r2SCAN run on Ni5Zn2Ge in I4/mmm finished: V/N = 11.3 Å³ per atom
r2SCAN run on Ir2ZnB2 in I4/mmm finished: V/N = 11.1 Å³ per atom [observed: volume 11.08 Å³/atom (diffraction)]